{"formula": "chromium tetraphosphide (CrP4)", "sg": "#15", "xc": "r2SCAN", "local spin moment on Cr [Bohr magnetons]": 1.49}
{"formula": "spinel mercury chromium selenide", "experimental value": "ordered moment 3 μB (for Cr, 2 K, saturation magnetization per Cr ion)", "xc": "PBE+D3", "remark": "D3 may have made this false", "local spin moment on Cr [Bohr magnetons]": 2.79}
{"formula": "kalininite (zinc thiochromite)", "xc": "PBE", "local spin moment on Cr [Bohr magnetons]": 2.61}
{"formula": "rutile CrO2", "sg": "P42/mnm", "xc": "r2SCAN0", "local spin moment on Cr [Bohr magnetons]": 1.82}
{"formula": "alpha-chromia", "experimental value": "ordered moment 2.8 μB (corundum, for Cr, neutron diffraction)", "xc": "HSE06", "local spin moment on Cr [Bohr magnetons]": 2.42}
{"formula": "spinel mercury chromium sulfide", "case": "structure from r2SCAN relaxation", "experimental value": "ordered moment 2.71 μB (for Cr, 4.2 K)", "xc": "r2SCAN with its own U and V", "local spin moment on Cr [Bohr magnetons]": 3.08}
{"formula": "spinel cadmium chromite", "sg": "#227", "xc": "r2SCAN0", "local spin moment on Cr [Bohr magnetons]": 2.51}
{"formula": "Cr3B4", "sg": "#71", "xc": "revTPSS", "local spin moment on Cr [Bohr magnetons]": 0.00}
{"formula": "chromium(II) orthosilicate (Cr2SiO4)", "sg": "#70", "xc": "PBE", "local spin moment on Cr [Bohr magnetons]": 2.63}
{"formula": "Cr5B3", "sg": "I4/mcm", "xc": "RPBE", "local spin moment on Cr [Bohr magnetons]": 0.00}
{"formula": "chromium(III) sulfate (Cr2(SO4)3)", "sg": "#148", "xc": "r2SCAN0", "local spin moment on Cr [Bohr magnetons]": 2.46}
{"formula": "TlCr5Se8", "sg": "C2/m", "xc": "vdW-DF3-opt2", "local spin moment on Cr [Bohr magnetons]": 2.65}
{"formula": "rhombohedral chromium tribromide", "experimental value": "ordered moment 2.74 μB (rhombohedral layered, for Cr, 6 K, neutron powder diffraction)", "xc": "r2SCAN-L", "local spin moment on Cr [Bohr magnetons]": 2.78}
{"formula": "1T-chromium ditelluride", "xc": "PBE+U", "local spin moment on Cr [Bohr magnetons]": 3.52}